First-principles data

At the r²SCAN+rVV10 level, triclinic Y2Ag2S2TeSe (P1, triclinic) shows an electron effective mass of 0.43 mₑ.
At the r²SCAN level, neutral Hg on the S site (next to 4 Zn) in monoclinic HgZn5S3Se3 (Pm, monoclinic) (24-atom cell) shows an average outward movement of the atoms coordinating the defect site of 0.206 Å and a largest host-atom relaxation distance of 0.307 Å.
At the HISS level, a (010)-oriented orthorhombic InAl2AsSb2 surface (Imm2, orthorhombic) (19.4 Å film) shows a theoretical Eg of 1.45 eV.
At the r²SCAN level, a neutral Pt vacancy in TiCo4Pt (F-43m) (24-atom cell) (remark: doubtful) shows a density of electronic states g(E) within roughly 0.4 eV on either side of the Fermi level of 0.905 states/eV per atom, a spin polarization ratio near the Fermi energy of -55.87 %, a net magnetic moment of the simulation cell (spin only) of 23.97 μB and a maximum local spin moment of 1.856 μB.
According to GGA-PBEsol, the (11-20) surface of NbAuAl (P-6m2) (13.1 Å film) has a surface energy of 1.84 J/m^2.
According to HISS, a sheet of monoclinic ScBi2SbTe6 (Pm, monoclinic) (1 layer) has a theoretical minimum direct energy gap of 1.788 eV and a harmonic mean of the directional hole effective masses of 0.517 mₑ.
According to EAM (force field), orthorhombic Ti6Co2NiPd3 (Cmmm, orthorhombic) has a bulk modulus B0 of 131 GPa.
At the GGA-PBEsol level, a neutral Ce vacancy in rhombohedral NaCeSe2 (R-3m, rhombohedral) (28-atom cell) shows an average outward movement of the atoms coordinating the defect site of 0.171 Å and a largest host-atom relaxation distance of 0.199 Å.
According to GGA-PBEsol, monoclinic Ba2AgSn2 (C2/m, monoclinic) has a density of electronic states g(E) within roughly 0.4 eV on either side of the Fermi level of 0.583 states/eV per atom.
At the r²SCAN level, a (10-10)-oriented hexagonal Nb2PtGa3 surface (P63/mmc, hexagonal) (13.4 Å film) shows a work function φ of 4.10 eV.
At the MACE-MPA-0 (machine-learned potential) level, a (11-20)-oriented hexagonal RbZnP surface (P-6m2, hexagonal) (12.2 Å film) shows a surface energy of 0.42 J/m^2.
According to DFT-LDA, a (10-10)-oriented rhombohedral SrMgPd2 surface (R-3m, rhombohedral) (7.8 Å film) has a work function φ of 2.87 eV.
At the BEEF-vdW level, cubic Ni2SiO4 (Fd-3m, cubic) shows a maximum local spin moment of 1.578 μB. Measurements on Ni2SiO4 (Pnma) find an ordered moment of 2.08 μB (for Ni, 2 K, neutron powder diffraction).
According to PET-OMAD-S (machine-learned potential), Zr4As3N (Pm-3m) has a θD^el of 377.0 K.
At the GGA-PBEsol level, a substitutional C impurity at the N site (next to 1 Al and 3 Ga) in rhombohedral GaAlN2 (R3m, rhombohedral) (1 in 16) shows an energy of substitution of 3.91 eV.
At the r²SCAN level, Ga4Al2PSb5 (Cm) shows a lattice constant a of 7.401 Å, a unit-cell parameter b of 4.276 Å, a length of lattice vector c of 20.94 Å, a crystallographic density Dx of 4.875 g/cm³, an average nearest-neighbor distance of 2.583 Å and an average distance from P to its 4 nearest neighbors of 2.507 Å.
According to r²SCAN, a substitutional Ga impurity at the Al site (12-fold site) in tetragonal CoAg2Al2 (I4mm, tetragonal) (1 in 10) has an energy of substitution of 0.31 eV.
According to HSE, a substitutional Al impurity at the Sc site in orthorhombic Y3ScO6 (Cmc21, orthorhombic) (1 in 4) has a theoretical widest band gap in the vicinity of the Fermi level of 5.824 eV and a theoretical E_gap (HOMO-LUMO) of 5.824 eV.
According to r²SCAN+rVV10+SOC, Cr3Si-type Nb3Si has a density of electronic states g(E) within roughly 0.4 eV on either side of the Fermi level of 1.020 states/eV per atom.
According to r²SCAN-L, a (001)-oriented monoclinic LuVO4 surface (P2/c, monoclinic) (7.6 Å film) has a VBM depth below vacuum of 7.29 eV.
At the PBEsol+DMFT level, orthorhombic Co3PdFe (Cmcm, orthorhombic) shows a theoretical Eg of 0.00 eV.
At the HSE level, rhombohedral TlSnCl3 (R-3, rhombohedral) shows a theoretical widest band gap in the vicinity of the Fermi level of 4.086 eV and a theoretical E_gap (HOMO-LUMO) of 4.086 eV.
At the GGA-PBEsol level, neutral N in an interstitial position in hexagonal IrCo6Pt (P-6m2, hexagonal) (24-atom cell, from the pure elements) shows a formation energy E_f of 0.32 eV.
According to r²SCAN, orthorhombic LaPt3Al2 (Cmcm, orthorhombic) has a theoretical Eg of 0.00 eV.